r2SCANh run on cubic ZnIn₂S₄ finished: cell volume per atom = 21.4 Å^3/atom [measured: volume 21.21 Å³/atom (diffraction)]
DFT (PBE) run on FeB-type YNi finished: shear modulus μ = 22 GPa, Young modulus = 61 GPa
r2SCAN+rVV10 with independent particles and HSE06's gap, at 589 nm run on PtBr₄ (I4₁/a, no. 88), gap: HSE06, wavelength: 589, thickness: 500 finished: refractive index n at 589 nm (below the direct band gap) = 3.52, birefringence Δn at 589 nm for a photon energy below the direct gap = 0.193
r2SCAN meta-GGA run on Mn₃Rh (Immm, no. 71) finished: formation energy = -0.32 eV/atom
r2SCAN meta-GGA run on LiRhAs (P6₃/mmc, no. 194) finished: net spin moment = 0.00 μB per atom
rev-vdW-DF2 run on Tl2PdSe2 (Pbam) finished: cell volume per atom = 25.8 Å^3/atom
r2SCAN+U run on U₂O₅ (Cmcm, no. 63) finished: calculated minimum direct band gap = 1.55 eV
r2SCAN meta-GGA run on Ti₅Nb₇Cu₂ (P4mm, no. 99) finished: ρ = 7.22 g/cm³, energy above the convex hull of competing phases = 65 meV/atom, crystal binding energy relative to isolated atoms = 5.43 eV/atom, DOS(EF) = 1.33 per eV per atom